{"compound": "Ga2NAs", "space_group": "P3m1", "system": "(11-20) surface, 9.0 Å film", "method": "DFT (PBEsol)", "ionization energy [eV]": 4.70}
{"compound": "BaZrAl4SiGe3", "space_group": "Pm", "method": "MACE-MPA-0 (machine-learned potential)", "volume [Å³ per atom]": 21.7}
{"compound": "Y2Hf2Zr3Ti", "space_group": "Fmm2", "method": "DFT (PBE)", "density of states within about 0.4 eV of the Fermi level [states/eV per atom]": 1.162, "energy of mixing from YHfZr2 and YHfTi2 in the Pmm2 structure [meV/atom]": 8.719}
{"compound": "Li₂CuAlAs₂", "space_group": "R3m, No. 160", "method": "DFT (PBEsol)", "lattice constant a [Å]": 4.132, "lattice constant c [Å]": 20.38, "density [g/cm³]": 4.204, "mean distance to the nearest neighbour [Å]": 2.448, "shortest distance between two atoms [Å]": 2.368}
{"compound": "Co₂PdNi", "space_group": "R3̄m, No. 166", "method": "DFT (PBEsol)", "density of states within about 0.2 eV of the Fermi level [states/eV per atom]": 1.192, "spin polarisation near the Fermi level [%]": -63.93, "largest spin moment on one atom [μB]": 1.748}
{"compound": "Cd2SnO4", "space_group": "Pbam", "method": "DFT (PBE)", "volume [Å³ per atom]": 13.4, "experiment": "volume 12.51 Å³/atom (diffraction)"}
{"compound": "3R-indium monoselenide", "system": "substitutional Zn on the In site (site 1 of 2), 1-in-14 replacement", "method": "PBE+D3", "remark": "doubtful: it includes the strain energy of another functional's geometry", "substitution energy [eV]": 0.47}
{"compound": "ScAlN₂", "space_group": "P4/mmm, No. 123", "method": "DFT (r2SCAN)", "calculated band gap [eV]": 1.06}